DFT results

At the TM level, ZrPd2In [Fm-3m, No. 225] shows an electronic DOS in a window of about ±0.2 eV centered on the Fermi energy of 0.678 states/eV per atom and a Fermi-surface average of v_F of 3.837 10⁵ m/s.
Experiment gives unstrained GaSb (F-43m) a = 6.09 Å (single crystal, 300 K) and a density of 5.61 g/cm³ (300 K). According to DFT (r2SCAN), zincblende GaSb [F-43m, No. 216] ((111)-plane biaxial strain: +2.4%) has a unit cell dimension a of 6.212 angstrom, a D_calc of 5.311 g/cm^3, an average nearest-neighbor distance ⟨d_NN⟩ of 2.660 angstrom, a shortest Ga–neighbor distance in the first coordination shell of 2.660 angstrom, a maximum distance from Ga to its first-shell neighbors of 2.700 angstrom and a strain perpendicular to the (111) plane of -1.021 %.
At the HSE06+D3 level, H3SBr [R3m, No. 160] (+3% [1-100] uniaxial strain) shows a lowest optical phonon frequency at Γ (imaginary shown as negative) of 99.57 cm⁻¹.
According to DFT (r2SCAN), La3YAg4Te8 [P1, No. 1] has an E_form of -1.15 eV per atom.
At the DFT (r2SCAN) level, YCoC2 [Amm2, No. 38] shows a compression modulus of 179 GPa.
At the DFT (r2SCAN) level, CdWN2 [P63mc] (remark: without LO-TO splitting) shows a highest optical phonon frequency at Γ of 741 cm⁻¹.
At the PET-OMAD-S (machine-learned potential) level, Al3As2Sb [I-4m2, No. 119] (under 4 GPa) shows an average volume per atom of 23.5 Å³/atom.
At the DFT (r2SCAN) level, InGaAl4N3P3 [Cm, No. 8] (uniaxial [100] strain of +3%, laterally clamped) (remark: without LO-TO splitting) shows a highest optical phonon frequency at Γ of 679 cm⁻¹.
At the DFT (LDA) level, CaTlO6Cl [P312, No. 149] shows an E_form of -0.73 eV per atom.
At the DFT (PBEsol) level, KSnSeS2 [P1] shows a static dielectric constant of 12.6.
According to hybrid DFT (HSE06), CsSnAlF6 [P1, No. 1] (remark: doubtful) has a direction-averaged hole mass m_h (harmonic mean) of 2.060 m0.
According to mBJ, HgZn5S3Se3 [P3m1, No. 156] has a m_e* of 0.28 m0.
At the hybrid DFT (HSE06) level, Ca3Cd2As4 [C2/m, No. 12] shows an electronic DOS in a window of about ±0.2 eV centered on the Fermi energy of 0.035 states/eV per atom.
At the BLYP level, Hf2WC3 [P-3m1, No. 164] shows an electronic DOS in a window of about ±0.2 eV centered on the Fermi energy of 0.241 states/eV per atom.
According to SevenNet-0+D3(BJ) (machine-learned potential), ordered GaP0.25As0.25Sb0.5 [Pmm2, No. 25] (-1.5% [010] uniaxial strain) has a lowest optical phonon frequency at Γ (imaginary shown as negative) of 49.99 cm⁻¹.
As measured, InAs (F-43m) has a volume of 27.79 Å³/atom (diffraction). According to HISS, 2H-InAs has an average volume per atom of 27.9 Å³/atom.
At the AM05 level, PdSe2 [Pa-3, No. 205] (remark: doubtful: it includes the strain energy of another functional's geometry) shows an E_form of -0.28 eV per atom.
According to BEEF-vdW, Ba2Au3Pb [Pmm2, No. 25] has an E_form of -0.69 eV per atom.
According to AM05, PtPd [P-6m2] has an average volume per atom of 14.7 Å³/atom.
According to PET-OMat-S (machine-learned potential), Ba2Zn3 [P-3m1] has an elastic stiffness constant C11 of 45.64 GPa, an elastic stiffness constant C12 of 19.98 GPa, an elastic stiffness constant C13 of -0.81 GPa, an elastic stiffness constant C33 of -1.54 GPa and an elastic stiffness constant C44 of -0.04 GPa.
At the DFT (PBEsol) level, Al2AsBi [R3m, No. 160] (remark: doubtful) shows a c-axis phonon thermal conductivity κ_ph at T = 300 K of 5.014 W m-1 K-1.
At the DFT (PBEsol) level, TiHfWC3 [Imm2, No. 44] shows a calculated VBM–CBM gap of 0.00 eV.
According to DFT (r2SCAN), Sr2Y2O5 [C2/m, No. 12] (remark: doubtful: two programs disagree under PBEsol) has a m_e* of 0.74 m0.
At the DFT (PBEsol) level, ordered Mg1.5Cd0.5OS [C2, No. 5] shows an average volume per atom of 17.1 Å³/atom.